{"compound": "OsPdAs", "space_group": "No. 216", "method": "DFT-PBEsol", "remark": "without LO-TO splitting", "highest zone-center phonon frequency [cm⁻¹]": 245}
{"compound": "CaSnO₃ (calcium stannate)", "space_group": "No. 161", "method": "PBEsol0", "remark": "without LO-TO splitting", "highest zone-center phonon frequency [cm⁻¹]": 769}
{"compound": "H6O2ICl", "space_group": "R3m", "system": "-1% biaxial strain in the (0001) plane", "method": "HSE06+D3", "remark": "without LO-TO splitting", "highest zone-center phonon frequency [cm⁻¹]": 3098}
{"compound": "Ta2MoWC3", "space_group": "R3m", "method": "DFT-PBEsol", "remark": "without LO-TO splitting", "highest zone-center phonon frequency [cm⁻¹]": 696}
{"compound": "ScY₂AlO₆", "space_group": "No. 12", "method": "SG4", "remark": "without LO-TO splitting", "highest zone-center phonon frequency [cm⁻¹]": 724}
{"compound": "Ba₂Sr₂P₂O", "space_group": "No. 139", "method": "MACE-MPA-0 (machine-learned potential)", "remark": "without LO-TO splitting", "highest zone-center phonon frequency [cm⁻¹]": 310}
{"compound": "Pb₃Hg₂Se₃Te₂", "space_group": "No. 8", "system": "constrained to the Cd₃Hg₂Se₃Te₂ lattice", "method": "DFT-PBEsol", "remark": "without LO-TO splitting", "highest zone-center phonon frequency [cm⁻¹]": 182}
{"compound": "NaO (sodium peroxide)", "space_group": "No. 194", "method": "DFT-r2SCAN", "remark": "without LO-TO splitting", "highest zone-center phonon frequency [cm⁻¹]": 783, "expt.": "NaO (P-62m): highest zone-centre phonon = 794 cm⁻¹ (powder, Raman)"}
{"compound": "Cu2GeTe3", "space_group": "Imm2", "system": "-0.75% uniaxial strain along [001]", "method": "DFT-r2SCAN", "remark": "without LO-TO splitting", "highest zone-center phonon frequency [cm⁻¹]": 220}
{"compound": "ordered Sn₁.₅Si₁.₅C", "space_group": "No. 156", "method": "DFT-HSE06", "remark": "without LO-TO splitting", "highest zone-center phonon frequency [cm⁻¹]": 812}
{"compound": "Ta2CO", "space_group": "P4/mmm", "method": "DFT-r2SCAN", "remark": "doubtful; without LO-TO splitting", "highest zone-center phonon frequency [cm⁻¹]": 519}
{"compound": "Mg3PtGa3Ge2", "space_group": "P-62m", "method": "DFT-PBEsol", "remark": "without LO-TO splitting", "highest zone-center phonon frequency [cm⁻¹]": 234}
{"compound": "C2HgN2S2", "space_group": "C2/m", "system": "at 1 GPa", "method": "rVV10", "remark": "without LO-TO splitting", "highest zone-center phonon frequency [cm⁻¹]": 2063, "expt.": "C2HgN2S2 (C2/m) at ambient pressure: highest zone-centre phonon = 2112 cm⁻¹ (Raman spectroscopy)"}
{"compound": "BaMg₂Ag₄", "space_group": "No. 139", "method": "DFT-PBEsol", "remark": "without LO-TO splitting", "highest zone-center phonon frequency [cm⁻¹]": 331}
{"compound": "ZrSiCSn", "space_group": "P3m1", "method": "HISS", "remark": "without LO-TO splitting", "highest zone-center phonon frequency [cm⁻¹]": 895}
{"compound": "β-magnesium silver antimonide", "space_group": "No. 129", "system": "(100) plane strained biaxially by +1.5%", "method": "CHGNet 0.3.0 (machine-learned potential)", "remark": "without LO-TO splitting", "highest zone-center phonon frequency [cm⁻¹]": 108}
{"compound": "AsSeBr", "space_group": "P21/m", "system": "on the lattice of AsSeCl", "method": "r2SCAN+D3(BJ)", "remark": "without LO-TO splitting", "highest zone-center phonon frequency [cm⁻¹]": 269}
{"compound": "K₅H₄F", "space_group": "No. 166", "method": "DFT-HSE06", "remark": "without LO-TO splitting", "highest zone-center phonon frequency [cm⁻¹]": 802}
{"compound": "POFCl₂", "space_group": "No. 14", "system": "at a pressure of 6 GPa", "method": "MACE-MPA-0+D3(BJ) (machine-learned potential)", "remark": "without LO-TO splitting", "highest zone-center phonon frequency [cm⁻¹]": 1270}
{"compound": "TiNi₂Si₂", "space_group": "No. 139", "system": "at a pressure of 10 GPa", "method": "DFT-PBEsol", "remark": "without LO-TO splitting", "highest zone-center phonon frequency [cm⁻¹]": 606}
{"compound": "ordered Cd₀.₅Hg₀.₅S", "space_group": "No. 5", "method": "DFT-r2SCAN", "remark": "without LO-TO splitting", "highest zone-center phonon frequency [cm⁻¹]": 329}
{"compound": "InGeGaTe₃", "space_group": "No. 107", "system": "(100) plane strained biaxially by -1%", "method": "DFT-PBEsol", "remark": "without LO-TO splitting", "highest zone-center phonon frequency [cm⁻¹]": 133}
{"compound": "Ca₃Mg₂Cu₂As₄", "space_group": "No. 164", "method": "DFT-PBEsol", "remark": "without LO-TO splitting", "highest zone-center phonon frequency [cm⁻¹]": 303}
{"compound": "Zn₂Si", "space_group": "No. 166", "method": "MACE-MPA-0 (machine-learned potential)", "remark": "without LO-TO splitting", "highest zone-center phonon frequency [cm⁻¹]": 319}
{"compound": "Mg2HgSeTe2", "space_group": "Cm", "method": "DFT-HSE06", "remark": "without LO-TO splitting", "highest zone-center phonon frequency [cm⁻¹]": 276}
{"compound": "ordered RbAgSe₀.₅Te₀.₅", "space_group": "No. 187", "system": "under biaxial strain of -3% in the (10-10) plane, other dimensions fixed", "method": "DFT-PBEsol", "remark": "without LO-TO splitting", "highest zone-center phonon frequency [cm⁻¹]": 187}
{"compound": "FeNiP", "space_group": "No. 189", "method": "DFT-r2SCAN", "remark": "without LO-TO splitting", "highest zone-center phonon frequency [cm⁻¹]": 408}
{"compound": "rock-salt SrO", "space_group": "Fm-3m", "system": "+2.25% uniaxial strain along [001]", "method": "DFT-PBEsol", "remark": "without LO-TO splitting", "highest zone-center phonon frequency [cm⁻¹]": 218, "expt.": "unstrained SrO (Fm-3m): highest zone-centre phonon = 227 cm⁻¹ (infrared dielectric response)"}
{"compound": "Hf₄FeNi", "space_group": "No. 123", "system": "constrained to the Ti₄FeNi lattice", "method": "DFT-r2SCAN", "remark": "without LO-TO splitting", "highest zone-center phonon frequency [cm⁻¹]": 248}
{"compound": "Hf3Ge3N8", "space_group": "R-3m", "method": "DFT-r2SCAN", "remark": "without LO-TO splitting", "highest zone-center phonon frequency [cm⁻¹]": 864}
{"compound": "Ti₂ZnN", "space_group": "No. 194", "system": "-1.2% uniaxial strain parallel to [1-100]", "method": "DFT-PBEsol", "remark": "without LO-TO splitting", "highest zone-center phonon frequency [cm⁻¹]": 646}
{"compound": "Cs₂LiAuF₆", "space_group": "No. 139", "method": "DFT-PBEsol", "remark": "without LO-TO splitting", "highest zone-center phonon frequency [cm⁻¹]": 583}